{"formula": "tetragonal perovskite SrSnO3", "xc": "DFT (r2SCAN)", "V/N [Å3/atom]": 13.2, "observed": "SrSnO3 (Pnma): volume = 13.07 Å³/atom (diffraction)"}
{"formula": "WRu2Zn", "sg": "Fm-3m", "case": "(221) surface", "xc": "DFT (r2SCAN)", "γ_surf [J m⁻²]": 3.04}
{"formula": "ZrRuZn4", "sg": "F-43m", "xc": "DFT (r2SCAN)", "mass per unit volume [g/cm³]": 8.71, "signed distance to the hull of all other phases (positive above) [meV/atom]": -64, "crystal binding energy relative to isolated atoms [eV/atom]": 3.36}
{"formula": "Y5Ir3(0001) slab", "sg": "P6_3/mcm", "case": "a different cut", "xc": "DFT (r2SCAN)", "work function [eV]": 2.90}
{"formula": "Sr2NbO4", "sg": "I4/mmm", "case": "(110) surface", "xc": "DFT (r2SCAN)", "γ_surf [J m⁻²]": 0.98}
{"formula": "Hf6RuSb2", "sg": "P-62m", "xc": "DFT (r2SCAN)", "incompressibility [GPa]": 133}
{"formula": "Er2Re3Co", "sg": "P6_3/mmc", "xc": "PBEsol+DMFT at 600 K with a fixed double counting, paramagnetic", "remark": "4f levels left out; 4f moments left out", "paramagnetic DMFT band gap [eV]": 0.0, "mass enhancement m*/m from DFT+DMFT": 1.15, "DMFT electronic specific heat coefficient per formula unit [mJ/(mol K²)]": 10.7, "DMFT instantaneous local magnetic moment [μ_B]": 1.525, "DMFT persistent local moment [μ_B]": 0.25}
{"formula": "Ca4N2ClF", "sg": "R-3m", "xc": "DFT (r2SCAN)", "shear modulus of elasticity [GPa]": 45, "Young's modulus of elasticity [GPa]": 111}
{"formula": "B20-type MnGe", "xc": "PBEsol+DMFT at 600 K with a fixed double counting, paramagnetic", "paramagnetic DMFT band gap [eV]": 0.0, "largest equal-time local moment ⟨m_z²⟩^(1/2) from dynamical mean-field theory (DMFT) [μ_B]": 2.79, "largest PM-state long-lived site magnetic moment along one axis calculated with DMFT [μ_B]": 2.17, "observed": "band gap = 0 eV (a metal, no gap)"}
{"formula": "RbAlSiO4", "sg": "Pna2_1", "xc": "DFT (r2SCAN)", "shear modulus of elasticity [GPa]": 31, "Young's modulus of elasticity [GPa]": 76}
{"formula": "Cu3(SeO3)2F2", "sg": "C2/m", "xc": "r2SCAN+U+rVV10", "largest site-resolved magnetic moment [μ_B]": 0.74, "magnetisation μ0M [T]": 0.00, "energy gain of the FM state over the most stable alternative spin configuration [meV per magnetic atom]": -40}
{"formula": "KAg2Te2", "sg": "P2_1/m", "xc": "r2SCAN+rVV10", "V/N [Å3/atom]": 27.8}
{"formula": "Ag2HgGeTe4", "sg": "I-4", "xc": "r2SCAN+rVV10", "formation energy per atom [eV/atom]": -0.09}
{"formula": "Y2ZrN3", "sg": "C2/m", "xc": "DFT (r2SCAN)", "magnetic moment [μB/atom]": 0.00}
{"formula": "Co8Zn", "sg": "I4/mmm", "xc": "DFT (r2SCAN)", "shear modulus of elasticity [GPa]": 90, "Young's modulus of elasticity [GPa]": 234}
{"formula": "Sr2Cu(SeO3)2Cl2", "sg": "P2_1/c", "xc": "hybrid DFT (HSE06)", "computed smallest direct gap [eV]": 3.70}
{"formula": "AgPF6", "sg": "Fm-3m", "xc": "r2SCAN+rVV10", "mass per unit volume [g/cm³]": 3.17, "signed distance to the hull of all other phases (positive above) [meV/atom]": 58, "crystal binding energy relative to isolated atoms [eV/atom]": 3.92}
{"formula": "Ca3AsP2(10-10) slab", "sg": "P-62m", "xc": "DFT (r2SCAN)", "γ_surf [J m⁻²]": 1.06}
{"formula": "CsK2Ag3As2", "sg": "R-3m", "xc": "GLLB-SC", "computed Eg,dir − Eg (GLLB-SC) [eV]": 0.00}
{"formula": "TlBa2Cr2F11", "sg": "I4/mmm", "xc": "r2SCAN+U", "formation energy per atom [eV/atom]": -3.39}
{"formula": "ε-FeSi", "sg": "P213", "xc": "DFT (r2SCAN)", "V/N [Å3/atom]": 11.0}
{"formula": "Sn5S6", "sg": "C2/m", "xc": "r2SCAN+rVV10", "mass per unit volume [g/cm³]": 4.88, "signed distance to the hull of all other phases (positive above) [meV/atom]": 91, "crystal binding energy relative to isolated atoms [eV/atom]": 3.68, "D(EF) [per eV per atom]": 0.31}
{"formula": "Sc4Bi3Se", "sg": "Cmmm", "xc": "r2SCAN+rVV10", "incompressibility [GPa]": 70}
{"formula": "TlSeS", "sg": "C2", "xc": "r2SCAN+rVV10", "magnetic moment [μB/atom]": 0.00}
{"formula": "Mg2SnGeN4", "sg": "Pc", "xc": "AFQMC on cohesion (against r2SCAN)", "change in cohesive energy on going from DFT to auxiliary-field QMC [eV/atom]": 0.05}
{"formula": "AgGa(SO4)2", "sg": "C2/m", "xc": "r2SCAN+rVV10, harmonic", "minimum optical phonon frequency at q = 0 (r2SCAN, imaginary given as negative) [cm⁻¹]": 58, "r2SCAN frequency of the highest-lying Γ phonon before the LO-TO correction [cm⁻¹]": 1286, "r2SCAN minimum phonon frequency ω_min over cell-doubling modes (< 0 if imaginary) [cm⁻¹]": 10, "highest phonon frequency calculated with r2SCAN [cm⁻¹]": 1297}
{"formula": "LiAg2Cl3", "sg": "P-3m1", "xc": "DFT (r2SCAN)", "V/N [Å3/atom]": 19.9}
{"formula": "CsMgAs", "sg": "P4/nmm", "xc": "r2SCAN+rVV10", "mass per unit volume [g/cm³]": 4.25, "signed distance to the hull of all other phases (positive above) [meV/atom]": -153, "crystal binding energy relative to isolated atoms [eV/atom]": 2.74}
{"formula": "LaCu3Cr4O12", "sg": "Im-3", "xc": "r2SCAN+U", "Young's modulus of elasticity [GPa]": 312}
{"formula": "NdFe4Al8(111) slab", "sg": "I4/mmm", "xc": "DFT (r2SCAN)", "γ_surf [J m⁻²]": 1.71}
{"formula": "Ag3SbS4", "sg": "I-42m", "xc": "DFT (r2SCAN)", "V/N [Å3/atom]": 24.2}
{"formula": "rocksalt CeN", "xc": "DFT (LDA)", "mass per unit volume [g/cm³]": 8.39, "signed distance to the hull of all other phases (positive above) [meV/atom]": -153, "D(EF) [per eV per atom]": 1.27, "observed": "density = 8.08 g/cm³ (B1)"}